Computed values

Within vdW-DF-cx, trigonal Se (No. 154) ((101̄0)-plane biaxial strain: +1.6%, cell clamped out of plane) is found to have a strain energy of 3.498 meV per atom and an average in-plane stress (σxx + σyy)/2 (tensile > 0) of 1.487 GPa.
Within PBEsol, SnSiGe₂ (No. 160) ((101̄0)-plane biaxial strain: +1%, cell clamped out of plane) is found to have a DOS near EF (about ±0.2 eV) of 0.063 states/eV per atom, a strain energy of 2.143 meV per atom and an average in-plane stress (σxx + σyy)/2 (tensile > 0) of 1.465 GPa.
Within WC, Si₃C₅ (No. 215) is found to have a lowest Γ-point phonon frequency excluding acoustic modes (imaginary reported as negative) of 376.3 1/cm.
Within LDA, In (No. 225) is found to have a DOS near EF (about ±0.2 eV) of 0.425 states/eV per atom and a mean magnitude of the group velocity on the Fermi surface of 15.11 10⁵ m/s.
rock salt SmO (under 12 GPa) was studied in PET-OMat-S (machine-learned potential), where its cell volume per atom equals 14.1 A^3/atom. When SmO (Fm-3m) at ambient pressure is measured, the volume is 15.52 Å³/atom (diffraction).
ZnMg₃O₄ (No. 166) was studied in PBE, where its formation enthalpy equals -2.32 eV atom⁻¹.
Al₃P₂As (No. 156) (shear strain of +1.12% between the [112̄0] and [11̄00] directions) was studied in PET-OMat-S (machine-learned potential), where its strain energy equals 0.453 meV per atom and its tangential stress equals 0.565 GPa.
Within MACE-MPA-0 (machine-learned potential), Hg₂Cd₄STe₅ (No. 156) (+2% uniaxial deformation along [0001]) is found to have a strain energy of 2.151 meV per atom and a uniaxial stress σ (positive in tension) of 0.993 GPa.
Within PBE, TiRu2Al (P4/mmm) is found to have a cell volume per atom of 14.1 A^3/atom.
TaLi₂SbN₄ (No. 12) was studied in LDA (remark: doubtful), where its harmonic mean of the directional hole effective masses equals 1.280 mₑ.
Within LDA, MgGeO₂ (No. 38) (under 5 GPa) is found to have a theoretical bandgap energy of 0.89 eV.
Co₁₀B₄CTe (No. 97) (under biaxial strain of -2% in the (001) plane) was studied in PBE, where its lattice constant a equals 5.256 Å, its unit cell dimension c equals 10.65 Å, its density ρ equals 8.718 g/cm³, its average nearest-neighbor distance equals 2.032 Å, its shortest bond length from C to its first coordination sphere equals 2.078 Å and its maximum first-shell C–neighbour separation r_max equals 2.078 Å.
WSiC2 (P-4m2) was studied in SevenNet-0 (machine-learned potential), where its VRH shear modulus G equals 45.34 GPa, its aggregate Young's modulus Y (VRH) equals 127.9 GPa, its C11 equals 377.5 GPa, its C12 equals 124.1 GPa, its C13 equals 212.6 GPa and its C33 equals 284.7 GPa.
Within PBEsol+D3, SnMgO₂ (No. 99) (under 6 GPa) is found to have an electron band mass of 0.54 mₑ.
Within PBE, SnSe (No. 221) is found to have a cell volume per atom of 24.7 A^3/atom. Experiment gives SnSe (Fm-3m) a volume of 27.27 Å³/atom (diffraction).
Within AM05, CuCo₇Ta₄ (No. 12) (under biaxial strain of -0.5% in the (100) plane) is found to have a theoretical bandgap energy of 0.00 eV.
ScLuY₂O₆ (No. 146) (R3 ordering, 50% unlike pairs) was studied in HSEsol, where its theoretical bandgap energy equals 6.05 eV.
A free-standing 2D crystal of VTe₂ (using the MoTe₂ cell parameters) was studied in MACE-MPA-0 (machine-learned potential), where its lowest Γ-point phonon frequency excluding acoustic modes (imaginary reported as negative) equals 79.86 1/cm.
Within MACE-MPA-0 (machine-learned potential), Ti2TaNbCo8 (R3m) (+3% uniaxial strain along [11-20]) is found to have a strain energy of 6.905 meV per atom and a uniaxial stress σ (positive in tension) of 5.841 GPa.
Within SevenNet-l3i5 (machine-learned potential), A15 V₃Si is found to have a cell volume per atom of 13.0 A^3/atom. In the lab, it shows a volume of 13.24 Å³/atom (diffraction).
SnCaO₃ (No. 221) (using the SrSnO₃ cell parameters) was studied in PW91, where its theoretical bandgap energy equals 0.92 eV. As measured, unstrained SnCaO3 (Pnma) has a band gap of 4.4 eV (powder, diffuse reflectance).
chalcopyrite BeSiN₂ (No. 122) (+1.6% strain along [001], no Poisson relaxation) was studied in PBEsol (remark: without LO-TO splitting), where its highest phonon wavenumber at q = 0 (without LO–TO splitting) equals 870 1/cm.
spinel Sc₂ZnO₄ was studied in LDA, where its harmonic mean of the directional hole effective masses equals 0.957 mₑ.
Within WC, InAlN2 (P3m1) is found to have a cell volume per atom of 13.1 A^3/atom.